Calculated properties

Crystal; Space group; Case; Method; Remark; Result; measured
molybdenum diphosphide; C2/m, no. 12; same cell size and shape as NbP2; PET-OMAD-S (machine-learned potential); without LO-TO splitting; top optical phonon 373 cm⁻¹; -
Ti2GaB3; Imm2; -; PET-OMat-S (machine-learned potential); -; energy of formation -0.5 eV per atom; -
ordered RbKSe0.5S0.5; Pmn21, no. 31; biaxially strained by -0.5% in the (010) plane; r2SCAN meta-GGA; -; volume 34 Å³ per atom; -
Cu2GeTe3; Imm2; -; HSE06 hybrid DFT; -; volume 27 Å³ per atom; -
ordered Cd0.5Hg0.5S; P3m1, no. 156; 1/1 SL; AFQMC; -; cohesive energy 2.438 eV/atom; -
W3Te4S2; P1, no. 1; -; r2SCAN+rVV10; -; "density 8.776 g/cm³; mean distance to the nearest neighbour 2.545 Å; lattice constant a 5.887 Å; lattice constant b 5.901 Å; lattice constant c 7.263 Å; mean distance from S to its 3 nearest neighbours 2.402 Å"; -
Hg2SiTe4; I-42m, no. 121; -; rev-vdW-DF2; -; computed band gap 0.6 eV; -
KCaCO3F; P-6m2, no. 187; -; r2SCAN meta-GGA; -; volume 14 Å³ per atom; volume 14.32 Å³/atom (293 K, diffraction)
Li2SrPbBi2; P-3m1, no. 164; -; SevenNet-l3i5 (machine-learned potential); -; bulk modulus 21 GPa; -
WTa5C6; C222, no. 21; -; r2SCAN+SOC; -; volume 14 Å³ per atom; -
MgNb2Ni3; P4/mmm, no. 123; biaxially strained by +1.6% in the (001) plane; HSE06 hybrid DFT; -; lowest optical phonon at the zone centre (negative if imaginary) 92.86 cm⁻¹; -
TlCdFCl2; P21/m, no. 11; -; r2SCAN+rVV10; without LO-TO splitting; top optical phonon 352 cm⁻¹; -
Nb2BP; P63/mmc, no. 194; -; PET-OMAD-S (machine-learned potential); -; "shear modulus (Hill average) 128.8 GPa; Young's modulus (Hill average) 317.6 GPa; elastic constant C11 315.5 GPa; elastic constant C12 114.0 GPa; elastic constant C13 139.4 GPa; elastic constant C33 375.1 GPa"; -
NaAlPb2O6; R3; -; HSE06 hybrid DFT; -; bulk modulus 128 GPa; -
monoclinic RbCN; -; -; PBE0; -; computed band gap 7.8 eV; -
ordered AuSeI0.25Br0.75; P1, no. 1; -; HSE06 hybrid DFT; -; computed band gap 1.1 eV; -